Compound & Symmetry & System & Method & Remark & Result & observed \\
\hline
monoclinic La$_8$Sb$_3$As$_2$S$_3$ & C2/m & +0.5% uniaxial deformation along [001] & DFT (r2SCAN) & - & longest La–neighbour distance in the first coordination sphere 3.196 Å; mean lateral strain ε$_{lat}$ -0.141 % & - \\
monoclinic ordered GeS$_{0.5}$Se$_{1.5}$ & Cm & - & QSGW & - & theoretical bandgap energy 3.1 eV & - \\
K2Li2HfS4 & C2/m & +2.25% shear strain between [010] and [001] & DFT (r2SCAN) & - & E$_{strained}$ − E$_{unstrained}$ 0.540 meV/atom; shearing stress (τ) 0.359 GPa & - \\
rhombohedral Ba$_2$ZnSeO$_6$ & R$\bar{3}$m & - & hybrid DFT (HSE06) & - & theoretical direct gap E$_g$,dir 3.096 eV & - \\
trigonal Pb$_5$CdSe$_3$Te$_3$ & P3m1 & - & hybrid DFT (HSE06) & - & E$_{form}$ -0.5 eV/atom & - \\
tetragonal Sr$_5$Cd & P4/mmm & - & hybrid DFT (HSE06) & - & electronic DOS in a window of about ±0.2 eV centered on the Fermi energy 1.039 states/eV per atom & - \\
trigonal NbSi$_2$O$_6$ & P$\bar{3}$1m & +1.5% uniaxial deformation along [0001] & DFT-PBEsol & - & atomic volume 9 Å3/atom & - \\
monoclinic AgGaSe$_2$O$_8$ & C2/m & - & MACE-MPA-0 (machine-learned potential) & - & K$_0$ 41 GPa & - \\
MgZrZn & P4/nmm & - & BLYP & - & atomic volume 21 Å3/atom & - \\
cubic Zr$_4$Fe$_7$Ge$_6$ & Im$\bar{3}$m & ε$_{biax}$ = +3% in the (001) plane & PBEsol+DMFT & - & maximum long-time d-shell magnetic moment in the paramagnetic phase 1.260 Bohr magnetons; maximum instantaneous local moment of a d shell 2.101 Bohr magnetons; quasiparticle mass renormalization 2.678 & - \\
carbon dioxide-III & - & P = 4 GPa & DFT (LDA) & - & atomic volume 10 Å3/atom & CO2 (Pa-3) at ambient pressure: volume = 14.82 Å³/atom (150 K, diffraction) \\
NbTe & P63/mmc & - & DFT (r2SCAN) & - & atomic volume 22 Å3/atom & - \\
CdHg3Se3Te & Amm2 & - & r2SCAN-L & - & E$_{form}$ -0.3 eV/atom & - \\
triclinic C$_{22}$H$_{18}$O$_2$ & P$\bar{1}$ & P = 0.5 GPa & CHGNet 0.3.0+D3(BJ) (machine-learned potential) & doubtful: it relaxed to a cell whose proportions differ from the given one's by over 8% & wavenumber of the lowest-lying optical phonon at the Brillouin zone centre (negative if imaginary) 25.51 1/cm & - \\
tetragonal Cd$_2$SnS$_2$Te & I4/mmm & in the unit cell of Pb$_2$SnS$_2$Te & hybrid DFT (HSE06) & - & electronic DOS in a window of about ±0.2 eV centered on the Fermi energy 0.079 states/eV per atom & - \\
tetragonal VZnGa$_2$ & I$\bar{4}$m2 & +2.4% uniaxial deformation along [001] & DFT-PBEsol & - & electronic DOS in a window of about ±0.2 eV centered on the Fermi energy 0.461 states/eV per atom; average v$_F$ 3.851 10⁵ m/s; E$_{strained}$ − E$_{unstrained}$ 4.998 meV/atom; uniaxial stress (+ tensile, − compressive) 4.767 GPa & - \\
monoclinic ordered SnTe$_{0.125}$Se$_{0.875}$ & Cm & - & rev-vdW-DF2 & doubtful & electron band mass 0.17 m0 & - \\
cubic TiFeO$_3$ & Pm$\bar{3}$m & - & DFT (r2SCAN) & - & theoretical bandgap energy 0.0 eV & - \\
Zr2CrAg & P4/mmm & -2% biaxial strain in the (001) plane & DFT-PBEsol & - & electronic DOS in a window of about ±0.2 eV centered on the Fermi energy 0.979 states/eV per atom; average v$_F$ 3.034 10⁵ m/s; average in-plane normal stress (+ tensile, − compressive) -2.691 GPa & - \\
orthorhombic HfTa$_2$Co$_3$Zn$_6$ & Cmm2 & - & DFT-PBEsol & without LO-TO splitting & highest optical phonon frequency at Γ 237 1/cm & - \\
monoclinic cesium tetrafluoroantimonate(III) & C2 & - & hybrid DFT (HSE06) & - & E$_{form}$ -2.6 eV/atom & - \\
orthorhombic beryllium silicon nitride & Pna2$_1$ & -1.6% uniaxial deformation along [010] & PET-OMAD-S (machine-learned potential) & - & E$_{strained}$ − E$_{unstrained}$ 2.800 meV/atom; uniaxial stress (+ tensile, − compressive) -6.817 GPa & - \\
cubic RbPbRhF$_6$ & F$\bar{4}$3m & P = 2 GPa & GLLB-SC & doubtful: the differences between the cells may be largely numerical noise or rounding & electron band mass 1.63 m0 & - \\
tetragonal Ag$_2$TlInS$_4$ & I$\bar{4}$ & - & LAK & doubtful: it includes the strain energy of another functional's geometry & E$_{form}$ -0.5 eV/atom & - \\